First-principles data

* BaCaHfTiO6 in I-4: PW91 computed electronic band gap 2.85 eV
* ordered Mg0.5Zn0.5O in P3m1, same cell size and shape as CdZnO2: B3LYP computed electronic band gap 3.17 eV [experiment: Mg0.5Zn0.5O (alloy, P63mc): band gap = 4.5 eV (film)]
* stannite Cu2CdGeSe4, (110)-plane biaxial strain: -1.5%: r²SCAN computed electronic band gap 0.16 eV [experiment: unstrained Cu2CdGeSe4 (I-42m): band gap = 1.14 eV (powder, external quantum efficiency edge)]
* Ga2InBN4 in Cm: HSEsol computed electronic band gap 2.25 eV
* SnGeS2TeSe, 2D slab: PBE+rVV10L computed electronic band gap 0.00 eV
* TiO2 in P3_221, ε_biax = +1.6% in the (0001) plane, all other strains zero: PBE0 computed electronic band gap 5.66 eV [experiment: unstrained TiO2 (phase not stated): band gap = 3.1 eV (298 K)]
* α-quartz GeO2 in P3221: PBE+D3(BJ) computed electronic band gap 3.26 eV [experiment: band gap = 6.6 eV (hexagonal, quartz type)]
* InScO3 in R32: HSEsol computed electronic band gap 4.40 eV